{"formula": "hexagonal germanium selenide", "sg": "P63/mmc", "case": "biaxial ε_∥ = -1.2%, (10-10) plane", "xc": "r²SCAN", "cell volume per atom [A^3/atom]": 22.3, "lab value": "unstrained GeSe (Pnma): volume 22.57 Å³/atom (diffraction)"}
{"formula": "tetragonal AgMnZnAsTe4", "sg": "I-4", "xc": "GGA-PBEsol", "cell volume per atom [A^3/atom]": 30.6}
{"formula": "triclinic C6H4F8N2O6", "sg": "P-1", "xc": "rVV10", "cell volume per atom [A^3/atom]": 10.5, "lab value": "volume 11.69 Å³/atom (293 K, diffraction)"}
{"formula": "CoPt7Si2", "sg": "I4/mmm", "xc": "MACE-MPA-0 (machine-learned potential)", "cell volume per atom [A^3/atom]": 15.3}
{"formula": "monoclinic PbCd2Te3", "sg": "C2/c", "xc": "r²SCAN", "cell volume per atom [A^3/atom]": 30.2}
{"formula": "Hf3GaC", "sg": "Pm-3m", "xc": "PET-OMat-S (machine-learned potential)", "cell volume per atom [A^3/atom]": 17.6}
{"formula": "NiPb4", "sg": "P3121", "xc": "r²SCAN", "cell volume per atom [A^3/atom]": 26.0}
{"formula": "rhombohedral Cu3AuSn6", "sg": "R-3m", "case": "uniaxially strained by -3% along [0001]", "xc": "PET-MAD-S 1.6 (machine-learned potential)", "cell volume per atom [A^3/atom]": 21.5}